DFT-r2SCAN run on Sc3IrSe3 (space group Pm-3m) finished: formation energy = -1.3 eV per atom
r2SCANh run on BaBiSe3 (space group P212121) finished: formation energy = -1.2 eV per atom
DFT-HSE06 run on rock-salt GaN finished: formation energy = -0.1 eV per atom [expt.: GaN (P63mc): formation enthalpy = -100 kJ/mol]
DFT-r2SCAN run on Mg5Al16O3 (space group I4/mmm) finished: formation energy = -0.7 eV per atom